Task: estimate the DFT (r2SCAN) result for YAlO3 (Pnma).
Answer: ion-clamped dielectric constant (r²SCAN) 3.85
In experiments on it, the electronic permittivity is 3.7 (orthorhombic distorted perovskite (Pbnm), single crystal, along c, 300 K, spectroscopic ellipsometry).

Q: What does DFT (r2SCAN) give for lithium magnesium gallium oxide (Li7Mg2Ga7O16) (P2/m, monoclinic)?
A: The ion-clamped dielectric constant (r²SCAN) is 3.44.

Task: estimate the DFT (r2SCAN) result for CdI2-type MgCl2.
Answer: ion-clamped dielectric constant (r²SCAN) 2.76

Q: What does DFT (r2SCAN) give for rubidium copper chloride (RbCuCl2) (R-3m, rhombohedral)?
A: The ion-clamped dielectric constant (r²SCAN) is 2.19.

Task: estimate the DFT (r2SCAN) result for potassium magnesium chloride (K2MgCl4) (I4/mmm, tetragonal).
Answer: ion-clamped dielectric constant (r²SCAN) 2.45

Q: What does DFT (r2SCAN) give for danburite (CaSi2B2O8)?
A: The ion-clamped dielectric constant (r²SCAN) is 2.70.

Q: What does DFT (r2SCAN) give for BOF (Pmn21, orthorhombic)?
A: The ion-clamped dielectric constant (r²SCAN) is 2.30.

Task: estimate the DFT (r2SCAN) result for strontium sulfide (SrS2) (I4/mcm, tetragonal).
Answer: ion-clamped dielectric constant (r²SCAN) 5.00

Q: What does DFT (r2SCAN) give for NbBrCl (F-43m, cubic)?
A: The ion-clamped dielectric constant (r²SCAN) is 6.50.

Q: What does DFT (r2SCAN) give for ordered Ba0.5Sr0.5CO3 (P21/m, monoclinic)?
A: The ion-clamped dielectric constant (r²SCAN) is 2.68.

Task: estimate the DFT (r2SCAN) result for SrSbF5 (Pbcm, orthorhombic).
Answer: ion-clamped dielectric constant (r²SCAN) 2.50

Q: What does DFT (r2SCAN) give for BaCa(NO3)4 (I-4)?
A: The ion-clamped dielectric constant (r²SCAN) is 2.53.

Q: What does DFT (r2SCAN) give for BiSCl (Pnma, orthorhombic)?
A: The ion-clamped dielectric constant (r²SCAN) is 7.10.

Q: What does DFT (r2SCAN) give for potassium copper telluride (KCuTe) (P63/mmc, hexagonal)?
A: The ion-clamped dielectric constant (r²SCAN) is 6.53.

Task: estimate the DFT (r2SCAN) result for CaAl12O19 (P63/mmc).
Answer: ion-clamped dielectric constant (r²SCAN) 3.08

Task: estimate the DFT (r2SCAN) result for Tl2BaF4 (I4/mmm).
Answer: ion-clamped dielectric constant (r²SCAN) 3.41

Q: What does DFT (r2SCAN) give for thallium bismuth oxide (TlBiO2) (C2/c, monoclinic)?
A: The ion-clamped dielectric constant (r²SCAN) is 5.78.

Q: What does DFT (r2SCAN) give for Cs3NaW2O8 (P-4)?
A: The ion-clamped dielectric constant (r²SCAN) is 2.31.

Task: estimate the DFT (r2SCAN) result for LiSi5BO12 (C2221, orthorhombic).
Answer: ion-clamped dielectric constant (r²SCAN) 1.80

Q: What does DFT (r2SCAN) give for baddeleyite-type TaON?
A: The ion-clamped dielectric constant (r²SCAN) is 7.91.

Q: What does DFT (r2SCAN) give for CdAlAsSe (R3m)?
A: The ion-clamped dielectric constant (r²SCAN) is 7.42.

Task: estimate the DFT (r2SCAN) result for ordered HfNI0.5Cl0.5 (P21/m, monoclinic).
Answer: ion-clamped dielectric constant (r²SCAN) 5.28

Q: What does DFT (r2SCAN) give for MgI2 (P-3m1)?
A: The ion-clamped dielectric constant (r²SCAN) is 3.58.

Task: estimate the DFT (r2SCAN) result for MgMo2O7 (P21).
Answer: ion-clamped dielectric constant (r²SCAN) 2.81